| compound | space group | method | remark | V/N [A^3/atom] | expt. |
|---|---|---|---|---|---|
| Cu2Sb-type AlGeMn | P4/nmm | DFT (PBEsol) | - | 14.4 | volume 15.15 Å³/atom (diffraction) |
| cubic Ge4SiSn3 | P-43m | revPBE | - | 29.0 | - |
| CuAu-type InMg | - | PET-OMat-S (machine-learned potential) | doubtful: it relaxed to a cell whose proportions differ from the given one's by over 8% | 23.5 | volume 23.03 Å³/atom (diffraction) |
| Hf2ZrS6 | C2/m | PBE+D3(BJ) | - | 21.6 | - |
| Cd3Hg3Be2Zn4S12 | Cm | DFT (PBE) | - | 22.1 | - |
| tetragonal AlGaSb2 | P-4m2 | WC | - | 28.8 | - |
| monoclinic Hf2S3Se | Cm | DFT-LDA | - | 21.3 | - |
| cubic H2Sr | Fm-3m | WC | - | 16.0 | H2Sr (Pnma): volume 14.93 Å³/atom (293 K, diffraction) |
| tetragonal TaTe4 | P4/mcc | PET-OMAD-S (machine-learned potential) | - | 28.8 | TaTe4 (P4cc): volume 28.89 Å³/atom (diffraction) |
| L12 Fe3Ga | - | PET-OMat-S (machine-learned potential) | - | 12.2 | volume 12.67 Å³/atom (diffraction) |
| trigonal LaLuO6Y2 | P3m1 | DFT (PBEsol) | - | 13.7 | - |
| monoclinic Al5AsIn2P6 | Cm | DFT (PBEsol) | - | 22.1 | - |
| hexagonal SiWZr | P-62m | DFT (PBE) | - | 16.9 | - |
| trigonal CsF12KRb2Zr2 | P3m1 | DFT (PBEsol) | - | 17.5 | - |
| Li8SiGeO8 | Amm2 | rigid-ion Morse (force field) | - | 9.5 | - |
| hexagonal SeZn | - | r2SCAN meta-GGA | - | 22.7 | volume 22.39 Å³/atom (diffraction) |
| CuSnO2 | P4mm | rev-vdW-DF2 | - | 16.0 | - |
| γ-CuTi | P4/nmm | SevenNet-l3i5 (machine-learned potential) | - | 14.4 | volume 14.22 Å³/atom (diffraction) |
| RbAuI3 | C2/m | MACE-MPA-0 (machine-learned potential) | - | 44.2 | volume 40.85 Å³/atom (295 K, diffraction) |
| rhombohedral AlGaO3 | R32 | DFT (PBEsol) | - | 9.1 | - |
| TaNbCN | Cm | PET-OMAD-S (machine-learned potential) | - | 11.0 | - |
| orthorhombic Bi2Se3 | Pnma | PET-MAD-S 1.6 (machine-learned potential) | - | 30.0 | volume 28.11 Å³/atom (diffraction) |
| cubic Mg3O4Zn | Pm-3m | r2SCAN meta-GGA | - | 9.4 | - |
| tetragonal CdSe4Zn3 | I-42m | MACE-MPA-0+D3(BJ) (machine-learned potential) | - | 23.8 | - |